* spinel sodium wolframate: revPBE (remark: of the electrons alone, at long wavelengths) index of refraction (n) 1.64, Δn 0.000 [measured: refractive index 1.679 (powder, at 589 nm, grain immersion)]
* beryl (Be3Al2Si6O18): BLYP (remark: of the electrons alone, at long wavelengths) index of refraction (n) 1.58, Δn 0.00478 [measured: refractive index 1.58 (beryl, single crystal, natural gem), size of the birefringence 0.006 (beryl, aquamarine and emerald)]
* mullite-type BiMn2O5: PBE+U (remark: of the electrons alone, at long wavelengths) index of refraction (n) 2.98, Δn 0.371
* X2 phase yttrium monosilicate, crystal structure from r2SCAN with D4 dispersion: r²SCAN (remark: of the electrons alone, at long wavelengths) index of refraction (n) 1.82, Δn 0.0281 [measured: refractive index 1.8 (monoclinic C, single crystal)]
* zinc-blende AlAs in F-43m, on the r2SCAN structure: r2SCAN with independent particles and r2SCAN's gap, at long wavelengths index of refraction (n) 2.90, Δn 0.000 [measured: refractive index 3.18 (near the band-gap wavelength)]
* Ca3Ga3TaSi2O14 in P321, on the r2SCAN+rVV10 structure: r²SCAN (remark: of the electrons alone, at long wavelengths) index of refraction (n) 1.81, Δn 0.0704
* Ba2TiGe2O8 in Cmm2: r2SCANh (remark: of the electrons alone, at long wavelengths) index of refraction (n) 1.77, Δn 0.0233
* ferroelectric lithium metaniobate in R3c: HSE06+D3 (remark: of the electrons alone, at long wavelengths) index of refraction (n) 2.14, Δn 0.0544 [measured: refractive index 2.21 (at 1550 nm), size of the birefringence 0.09 (single crystal, at 589 nm)]